{"formula": "NiFe", "sg": "P-6m2", "experimental value": "NiFe (P4/mmm): volume 11.49 Å³/atom (diffraction)", "xc": "EAM (force field)", "mean atomic volume [Å3/atom]": 10.6}
{"formula": "Li4Co3OF8", "sg": "Cm", "case": "Fe_{Co} defect (site 2 of 3), 1 in 9", "xc": "r2SCAN", "total spin magnetic moment of the cell [μ_B]": 28, "largest on-site spin moment [μ_B]": 3.532}
{"formula": "GaAl2P3", "sg": "C222", "xc": "r²SCAN+rVV10", "calculated maximum gap around the Fermi energy [eV]": 1.851, "calculated energy gap between occupied and unoccupied states [eV]": 1.851}
{"formula": "CaAg", "case": "(001) film, about 14 Å thick, with Au for the outermost Ag", "xc": "PBEsol", "N(E) within ~0.2 eV of EF [states/eV per atom]": 0.601}
{"formula": "ilmenite-type NaBiO3(11-20) slab", "case": "8.4 Å film", "xc": "r2SCAN", "nearest-neighbor distance averaged over all atoms [Å]": 2.109, "film thickness measured between the outermost atomic centers [Å]": 7.740, "minimum nearest-neighbour distance [Å]": 1.961}
{"formula": "MgSnN2(11-20) slab", "sg": "R3m", "case": "5.1 Å film", "experimental value": "bulk MgSnN2 (alloy, Fm-3m): band gap 2.3 eV", "xc": "HSE06", "calculated VBM–CBM gap [eV]": 1.06}
{"formula": "gamma-GaSe", "sg": "R3m", "experimental value": "a = 3.74, c = 23.86 Å (hexagonal, c = 23.86 polytype)", "xc": "PBE+D3(BJ)", "lattice constant a [Å]": 3.773, "unit-cell parameter c [Å]": 23.75}
{"formula": "Sr2MgWO6", "sg": "I4/m", "case": "(100) surface, 11.3 Å film", "xc": "PBE", "valence band maximum below the vacuum level [eV]": 5.35}